formula & space group & case & method & V/N [A^3/atom] & lab value \\
\hline
trigonal C3 Hf1 Zr2 & P-3m1 & - & MACE-MPA-0 (machine-learned potential) & 13.0 & - \\
trigonal Cd1 Cu2 O4 Sn1 & P-3m1 & +0.75% biaxial strain parallel to (0001) & GGA-PBEsol & 14.6 & - \\
orthorhombic B3 In2 N4 P1 & Imm2 & - & GGA-PBE & 10.6 & - \\
orthorhombic Al1 Co1 Mo1 Rh1 & Pmmm & under 7.5 GPa pressure & GGA-PBE & 13.2 & - \\
hexagonal C3 Ge1 & P-6m2 & - & PET-OMat-S+D3(BJ) (machine-learned potential) & 12.7 & - \\
IrRhCo2 & P3m1 & - & SevenNet-l3i5 (machine-learned potential) & 12.8 & - \\
trigonal C3 Ge3 Hf1 Si5 & P3m1 & - & GGA-PBEsol & 14.5 & - \\
tetragonal Co1 Ni2 Pd3 Si3 & I-4m2 & under 12 GPa pressure & GGA-PBEsol & 13.2 & - \\
rhombohedral Cs2 F1 I1 & R-3m & - & GGA-PBEsol & 38.0 & - \\
orthorhombic Ge1 O6 Zr2 & C222 & - & GGA-PBE & 22.6 & - \\
PrVNbO6 & C2 & - & PBE+U & 13.2 & - \\
cubic Ag3 Ta1 & Pm-3m & under uniaxial strain of +3% in the [111] direction & GGA-PBE & 18.2 & - \\
monoclinic Ru3 Sb4 & C2/m & under uniaxial strain of +1.5% in the [010] direction & PET-OMAD-S (machine-learned potential) & 19.5 & - \\
orthorhombic gallium(II) chloride & Pnna & - & GGA-PBEsol & 26.5 & volume = 27.92 Å³/atom (diffraction) \\
orthorhombic ordered Ba0.5Sr0.5ZrO3 & Amm2 & - & SevenNet-0+D3(BJ) (machine-learned potential) & 14.9 & - \\
rhombohedral Al2 N7 Sc5 & R-3m & under uniaxial strain of -2% in the [0001] direction & PET-MAD-S 1.6 (machine-learned potential) & 10.3 & - \\